Sb4AsTe4Br (space group Cm) by MACE-MPA-0+D3(BJ) (machine-learned potential) (remark: without LO-TO splitting) → highest-frequency Γ mode without LO–TO splitting 178 cm⁻¹
Pb-Bi compound PbBi, slab cut parallel to the (110) plane, thickness ≈ 12 Å, indexed as {100} in the underlying cubic cell, Zn substituted for the outermost Pb by DFT (PBE) → workfunction 4.15 eV
B2MgS6Sr2 (space group C2/m) by HSE06@PBE → computed maximum gap around the Fermi energy 2.621 eV, computed energy of the lowest unoccupied state relative to the highest occupied state 2.621 eV
CuPt-ordered GaP0.5As0.5 (space group R3m), F_i^{0} defect, supercell of 28 atoms by DFT (PBEsol) → computed maximum gap around the Fermi energy 1.028 eV, computed energy of the lowest unoccupied state relative to the highest occupied state 0.000 eV [experiment: undoped GaP0.5As0.5 (alloy, F-43m): band gap 2.0 eV (300 K)]
CsZnBr3 (cesium zinc bromide) (space group P6_3/mmc) by DFT (PBE) → ΔHf -1.34 eV atom⁻¹
Co-Cu-Sn compound CoCu3Sn4 (space group P-3m1), (10-10) facet, 3.5 Å thick film by DFT (PBE) → workfunction 4.20 eV
BiITe (space group P3m1), nanosheet, 1L by r2SCAN+rVV10 → computed smallest direct gap 2.220 eV [experiment: bulk BiITe (P-3m1): band gap 0.38 eV]
L21 Co2MnTi (110), 6.2 Å thick film by DFT (PBE) (remark: doubtful) → workfunction 4.49 eV
CoNiSi4 (cobalt nickel silicide) (space group R-3m), (11-20) facet, 3.8 Å thick film by DFT (PBE) → E_surf 1.45 J/m²
half-Heusler CoSbTi by PET-OMat-S (machine-learned potential) → volume per atom 17.0 Å³/atom
Ru4IrCu3Al6 (space group Amm2) by optB88-vdW → electronic DOS in a window of about ±0.4 eV centered on the Fermi energy 0.470 states/eV per atom
Sn2Si5Ge7 (space group Cm), B substituting for Si (site 3 of 3), 1 in 10 by DFT (PBEsol) (remark: doubtful: it relaxed to a cell whose proportions differ from the given one's by over 8%) → substitutional energy 1.02 eV
Nb2O12PbSr4Ti (space group P4/mmm) by DFT (PBEsol) → mass per unit volume 5.912 g/cm^3, avg. NN distance rNN 2.132 Å, unit-cell edge length a 5.787 Å, unit-cell edge length c 8.248 Å, mean interatomic distance between titanium and its 6 nearest neighbouring atoms 1.958 Å, mean interatomic distance between lead and its 6 nearest neighbouring atoms 2.231 Å
In2S3 (indium sulfide) (space group R-3), (11-20) facet, 12.9 Å thick film by PBE+D3 → electron affinity (EA) 5.21 eV
ZnSn2O5 (zinc tin oxide) (space group Cmcm) by MACE-MPA-0 (machine-learned potential) → volume per atom 13.5 Å³/atom
CHfN3Zr3 (space group P3m1) by r2SCAN meta-GGA → ΔHf -1.69 eV atom⁻¹
Pt-Sn compound PtSn4 (space group Ccce), (110) facet, 5.6 Å thick film by WC (remark: doubtful: it includes the strain energy of another functional's geometry) → E_surf 0.64 J/m²
GeSSe, Ta_Ge defect (next to 2 S and 4 Se) in a sheet, substitution level 1/16 by DFT (PBE) → unit-cell edge length a 3.581 Å, lattice parameter b 6.111 Å, z_max − z_min of the atomic positions 3.496 Å, average of the 6 shortest interatomic distances from the doping site 2.565 Å, ΔA_atom/A_atom 1.033 %
FeCoTe2 (iron cobalt telluride) (space group Imm2) by SevenNet-l3i5 (machine-learned potential) (remark: without LO-TO splitting) → highest-frequency Γ mode without LO–TO splitting 227 cm⁻¹
BaMg2N2 (barium magnesium nitride) (space group P2/m) by DFT (PBE) → electronic DOS in a window of about ±0.2 eV centered on the Fermi energy 0.246 states/eV per atom
C2SiW (space group P3m1), v_W^{0} defect, supercell of 36 atoms by DFT (PBEsol) → electronic DOS in a window of about ±0.4 eV centered on the Fermi energy 0.335 states/eV per atom
CuS2 (copper sulfide) (space group Pa-3), Br_S defect, substitution level 1/16 by r2SCAN meta-GGA → electronic DOS in a window of about ±0.4 eV centered on the Fermi energy 0.463 states/eV per atom
chalcopyrite LiGaTe2 (space group I-42d) by HSEsol → computed E_gap 2.29 eV [experiment: band gap 2.31 eV (chalcopyrite)]
BiSbTe3 (space group P21/m), sheet, 1 layer by DFT (PBEsol) → IP 5.14 eV